DFT results

When BaTiO3 (tetragonal, P4mm) is measured, the band gap is 3.2 eV. According to mTASK, orthorhombic BaTiO3 (No. 38) has a theoretical widest band gap in the vicinity of the Fermi level of 3.448 eV and a theoretical electronic gap between occupied and empty levels of 3.448 eV.
According to DFT (PBEsol), Zn-site Hg (HgZn) (site 3 of 6) in monoclinic Zn6SeTe5 (No. 8) (site fraction 1/18) has a theoretical widest band gap in the vicinity of the Fermi level of 0.818 eV and a theoretical electronic gap between occupied and empty levels of 0.818 eV.
When undoped Cu2SiS3 (Cc) is measured, the band gap is 2.56 eV (powder). According to hybrid DFT (HSE06), Si-site Co (CoSi) in orthorhombic Cu2SiS3 (No. 36) (25% Co doping) (remark: doubtful: the moment doesn't fit the electron count, so bands are partly filled on this k-mesh) has a theoretical widest band gap in the vicinity of the Fermi level of 1.602 eV, a theoretical electronic gap between occupied and empty levels of 0.000 eV, a net spin magnetic moment per cell of 1.251 μ_B and a largest local magnetic moment (spin contribution) of 2.256 μ_B.
At the HSE03 level, Al-site Ti (TiAl) (site 6 of 6) in trigonal Al6As5Sb (No. 156) (site fraction 1/24) (remark: doubtful) shows a theoretical widest band gap in the vicinity of the Fermi level of 0.803 eV.
At the hybrid DFT (HSE06) level, rhombohedral LaAuS2 (No. 166) shows a theoretical widest band gap in the vicinity of the Fermi level of 3.326 eV and a theoretical electronic gap between occupied and empty levels of 3.326 eV.
According to hybrid DFT (HSE06), B-site Si (SiB) in a sheet of BSe (site fraction 1/32) has a theoretical widest band gap in the vicinity of the Fermi level of 2.948 eV, a net spin magnetic moment per cell of 1 μ_B and a largest local magnetic moment (spin contribution) of 0.059 μ_B.
According to hybrid DFT (HSE06), the neutral S self-interstitial (S(i)) in monoclinic NaAuS2O8 (No. 14) (48-atom supercell) has a theoretical widest band gap in the vicinity of the Fermi level of 2.565 eV and a theoretical electronic gap between occupied and empty levels of 1.955 eV.
According to DFT (r2SCAN), the neutral Pt self-interstitial (Pt(i)) in monoclinic TiSnPtS6 (No. 8) (27-atom supercell) has a theoretical widest band gap in the vicinity of the Fermi level of 0.394 eV and a theoretical electronic gap between occupied and empty levels of 0.000 eV.
At the PBE0 level, F substituting for O (site 3 of 5) in Gd3TaO7 (C2221) (1 in 28) shows a theoretical widest band gap in the vicinity of the Fermi level of 4.438 eV, a theoretical electronic gap between occupied and empty levels of 1.384 eV and a largest local magnetic moment (spin contribution) of 6.937 μ_B.
According to rev-vdW-DF2, Sn-site Pb (PbSn) in monoclinic Sr2CaSnTe4 (No. 10) (site fraction 1/4) has a theoretical widest band gap in the vicinity of the Fermi level of 1.815 eV and a theoretical electronic gap between occupied and empty levels of 1.815 eV.
According to DFT (r2SCAN), a neutral Sr vacancy in SrSc2O4 (Fd-3m) (56-atom cell) has a theoretical widest band gap in the vicinity of the Fermi level of 3.887 eV and a theoretical electronic gap between occupied and empty levels of 0.000 eV.
According to hybrid DFT (HSE06), orthorhombic CuHg2InS4 (No. 31) has a theoretical widest band gap in the vicinity of the Fermi level of 0.728 eV and a theoretical electronic gap between occupied and empty levels of 0.728 eV.
According to r2SCAN+D3(BJ)-ATM, Br-site Se (SeBr) (site 1 of 2) in orthorhombic Cs4AuBr3 (No. 65) (site fraction 1/12) has a theoretical widest band gap in the vicinity of the Fermi level of 2.802 eV and a theoretical electronic gap between occupied and empty levels of 0.582 eV.
At the hybrid DFT (HSE06) level, hexagonal V2SiN2S2 (No. 187) shows a theoretical widest band gap in the vicinity of the Fermi level of 0.288 eV and a theoretical electronic gap between occupied and empty levels of 0.288 eV.
At the DD-RSH-CAM+SOC level, Ga3Al4N7 (R-3m) shows a theoretical widest band gap in the vicinity of the Fermi level of 4.735 eV and a theoretical electronic gap between occupied and empty levels of 4.735 eV.
According to DFT (PBEsol), neutral antisite Se on the Te sublattice (SeTe) (site 1 of 3) in triclinic Pb7Se2Te5 (No. 2) (28-atom supercell) has a theoretical widest band gap in the vicinity of the Fermi level of 0.439 eV and a theoretical electronic gap between occupied and empty levels of 0.439 eV.